L12 Fe3Al was studied in r²SCAN, where its atomic volume equals 12 Å3/atom.
Hg3WN4 in I-42m, No. 121 was studied in r²SCAN, where its atomic volume equals 16 Å3/atom.
Sc3RuCoGa4 in P-6, No. 174 (biaxially strained by -2.4% in the (0001) plane) was studied in r²SCAN, where its atomic volume equals 16 Å3/atom.
Within OFR2, TaTiSi in P-62m, No. 189 is found to have an atomic volume of 15 Å3/atom.
BaLaMn2S5 in P4/mmm, No. 123 (under 2 GPa) was studied in GGA-PBEsol, where its atomic volume equals 21 Å3/atom.
C12H4I4Te2S4 in P-1, No. 2 was studied in vdW-DF2, where its atomic volume equals 22 Å3/atom.
Within HSE, Pt4Cu3Sn in I4/mmm is found to have an atomic volume of 14 Å3/atom.
Within r²SCAN, Mg2Ir2Ga3 in C2/m is found to have an atomic volume of 17 Å3/atom.
BeMg3Se2Te2 in Pmm2, No. 25 was studied in GGA-PBEsol, where its atomic volume equals 27 Å3/atom.
CCl3F3Si in C2/m, No. 12 (under 3 GPa) was studied in HSE06+D3, where its atomic volume equals 18 Å3/atom. In the lab, CCl3F3Si (C2/m) at ambient pressure shows a volume of 21.24 Å³/atom (diffraction).
Fe3Pd3Ni2 in Pmmm, No. 47 was studied in SevenNet-0 (machine-learned potential), where its atomic volume equals 13 Å3/atom.
Pt2Si3 in P63/mmc (at 4 GPa) was studied in AM05, where its atomic volume equals 15 Å3/atom.
Mo3S2Te4 in P3m1 (at 4.5 GPa) was studied in rev-vdW-DF2, where its atomic volume equals 21 Å3/atom.
RbY2TlSe4 in P-6m2, No. 187 (biaxially strained by +1% in the (11-20) plane) was studied in MACE-MPA-0 (machine-learned potential), where its atomic volume equals 31 Å3/atom.
C22H14N2O2S in C2/c, No. 15 (biaxially strained by +0.8% in the (100) plane) was studied in r2SCAN+D3(BJ), where its atomic volume equals 10 Å3/atom. Measurements on unstrained C22H14N2O2S (C2/c) find a volume of 10.67 Å³/atom (293 K, diffraction).
Within OFR2, Zr4BN3 in Pm-3m (at 4 GPa) is found to have an atomic volume of 12 Å3/atom.
Ba2UMnO6 in Fm-3m, No. 225 was studied in GGA-PBEsol, where its atomic volume equals 15 Å3/atom.
HfTiS3Se in Pm (+0.5% biaxial strain in the (100) plane) was studied in rev-vdW-DF2, where its atomic volume equals 21 Å3/atom.
Within MACE-MPA-0 (machine-learned potential), Cs4IrS4 in C2/m, No. 12 (remark: not the ground state) is found to have an atomic volume of 37 Å3/atom.
GeS3 in P21/m was studied in r2SCAN+rVV10, where its atomic volume equals 22 Å3/atom.
GeSb2SeTe3 in Pm, No. 6 (biaxially strained by -3% in the (001) plane) was studied in rev-vdW-DF2, where its atomic volume equals 29 Å3/atom.
Within HSEsol, TaNbPd4 in Cmmm, No. 65 (biaxially strained by -1% in the (001) plane) is found to have an atomic volume of 15 Å3/atom.
Within r2SCAN+rVV10, Ni4Cu5Sn3 in P3m1, No. 156 (biaxially strained by +1% in the (11-20) plane) is found to have an atomic volume of 13 Å3/atom.
NaIrS2 in P-3m1, No. 164 was studied in r2SCAN+D3(BJ), where its atomic volume equals 18 Å3/atom.
Within HSE, PtCo2GeSi2 in Amm2, No. 38 is found to have an atomic volume of 13 Å3/atom.
Within MACE-MPA-0 (machine-learned potential), LaZr2Ge in Cmcm, No. 63 is found to have an atomic volume of 25 Å3/atom.
CoSe2 in C2/m, No. 12 (under 6 GPa) was studied in PET-MAD-S 1.6 (machine-learned potential), where its atomic volume equals 16 Å3/atom. As measured, CoSe2 (Pa-3) at ambient pressure has a volume of 16.76 Å³/atom (diffraction).
RhCo5Ni4 in P3m1, No. 156 was studied in GGA-PBEsol, where its atomic volume equals 11 Å3/atom.
Ag5Al4 in P-1, No. 2 (uniaxial strain ε = -1.5% along [001]) was studied in SevenNet-0 (machine-learned potential), where its atomic volume equals 17 Å3/atom.
PdFe8Pt in Cmmm, No. 65 was studied in PET-OMat-S (machine-learned potential), where its atomic volume equals 13 Å3/atom.
Within rev-vdW-DF2, CuZrF6 in R-3, No. 148 is found to have an atomic volume of 14 Å3/atom.
Ti5Pt3Ni2Ge5 in C2, No. 5 was studied in GGA-PBEsol, where its atomic volume equals 16 Å3/atom.